According to r2SCAN+rVV10, Cr2Sn2S5 (space group P-3m1) has a volume of 19.7 Å³ per atom.
At the r2SCAN level, Mg2ZrO4 (space group C2/c) shows a volume of 10.9 Å³ per atom.
According to r2SCAN+U, IrVO3 (space group Pm) has a volume of 10.6 Å³ per atom.
According to r2SCAN+rVV10, Y3CuAs2O2 (space group C2/m) has a volume of 18.4 Å³ per atom.
At the r2SCAN level, Sc3N (space group P6_3/mmc) shows a volume of 18.0 Å³ per atom.
According to r2SCAN+rVV10, Zn3InBi3 (space group P3) has a volume of 26.8 Å³ per atom.
At the r2SCAN level, Ti2TaC (space group P21/m) (no spin) shows a volume of 14.7 Å³ per atom.
According to r2SCAN+U+rVV10, Pb3TiO4 (space group Pm) has a volume of 17.2 Å³ per atom.
At the r2SCAN+U level, ScTi3O6 (space group P1) shows a volume of 11.0 Å³ per atom.
According to r2SCAN+U, NiWSiO6 (space group P2) has a volume of 11.5 Å³ per atom.
According to r2SCAN, W5Ga (space group P4/nmm) (no spin) has a volume of 15.7 Å³ per atom.
At the r2SCAN level, TcCo3 (space group P63/mmc) shows a volume of 11.3 Å³ per atom.
In experiments on Fe2TiO5 (C2/c), the volume is 10.43 Å³/atom (diffraction). According to r2SCAN+U, Fe2TiO5 (space group Cc) has a volume of 10.5 Å³ per atom.
According to r2SCAN, BaNiAlSi2 (space group R-3m) has a volume of 20.6 Å³ per atom.
At the r2SCAN level, Fe3Ni24Si5 (space group Pm-3m) shows a volume of 10.6 Å³ per atom.
According to r2SCAN+rVV10, GeSi2P4 (space group C2/m) has a volume of 21.3 Å³ per atom.
According to r2SCAN+rVV10, La5Th8PuAm (space group P3m1) has a volume of 32.4 Å³ per atom.
At the r2SCAN level, AlGe5 (space group R-3m) shows a volume of 22.7 Å³ per atom.
According to r2SCAN, FeGa2Al (space group P2/m) has a volume of 15.4 Å³ per atom.
According to r2SCAN, Cu2TaO4 (space group Cc) has a volume of 12.0 Å³ per atom.
According to r2SCAN, Cr6C (space group P2_1/m) has a volume of 12.3 Å³ per atom.
According to r2SCAN+rVV10, Mg2(SO4)S (space group P2/c) has a volume of 13.7 Å³ per atom.
At the r2SCAN level, TaOsC (space group P3) shows a volume of 12.1 Å³ per atom.
According to r2SCAN+rVV10, Ge3C3Sb2 (space group P3m1) has a volume of 21.4 Å³ per atom.